- zinc blende boron arsenide: RPBE bulk elastic modulus 125 GPa [measured: bulk modulus 148 GPa (zinc blende)]
- hcp Hf (space group P63/mmc): revTPSS bulk elastic modulus 116 GPa [measured: bulk modulus 109 GPa (hcp, polycrystal, 298 K)]
- SnMn3 (space group No. 194): r²SCAN, Reuss's bound at 300 K bulk elastic modulus 66 GPa [measured: bulk modulus 64.5 GPa (hexagonal kagome, antiferromagnetic, single crystal, 300 K, resonant ultrasound spectroscopy)]
- PbFeO4B (space group No. 62): vdW-DF-cx, Reuss's bound, as under hydrostatic pressure bulk elastic modulus 72 GPa
- rock-salt CsH (space group Fm-3m): r²SCANh bulk elastic modulus 10 GPa [measured: bulk modulus 8 GPa (powder, high-pressure X-ray diffraction)]
- half-Heusler titanium cobalt antimonide: OFR2 bulk elastic modulus 156 GPa
- chalcopyrite CuInSe2 (space group I-42d): r²SCANh bulk elastic modulus 62 GPa [measured: bulk modulus 48 GPa (chalcopyrite)]
- tetragonal zircon bismuth vanadate (space group No. 141): DFT (PBE) bulk elastic modulus 108 GPa [measured: BiVO4 (C2/c): bulk modulus 150 GPa]
- GdPdBi (space group F-43m): DFT (PBE) bulk elastic modulus 75 GPa
- orthorhombic cesium lead bromide: rVV10 (remark: it relaxed far from the starting structure) bulk elastic modulus 18 GPa [measured: bulk modulus 17.5 GPa (orthorhombic perovskite, 300 K, high-pressure synchrotron powder XRD)]
- half-Heusler CoZrSb: PBE0 bulk elastic modulus 155 GPa [measured: bulk modulus 135 GPa]
- rock salt lanthanum monotelluride (space group No. 225): PBEsol, Reuss's bound at 300 K, on the crystal relaxed again in that bulk elastic modulus 59 GPa [measured: bulk modulus 60.6 GPa]
- half-Heusler zirconium nickel tin: r²SCAN+rVV10 bulk elastic modulus 136 GPa
- gillespite I (FeBaSi4O10): PBEsol, Reuss's bound, as under hydrostatic pressure bulk elastic modulus 82 GPa [measured: bulk modulus 62 GPa (gillespite I (tetragonal), single crystal, isothermal, static compression)]
- beryllium (space group No. 194): AM05 bulk elastic modulus 124 GPa [measured: bulk modulus 115 GPa (hcp)]
- inverse spinel magnesium ferrite (space group No. 74): revPBE+D3 (remark: D3 may have made this false) bulk elastic modulus 160 GPa [measured: MgFe2O4 (spinel, Fd-3m): bulk modulus 170.5 GPa (300 K, powder XRD equation of state)]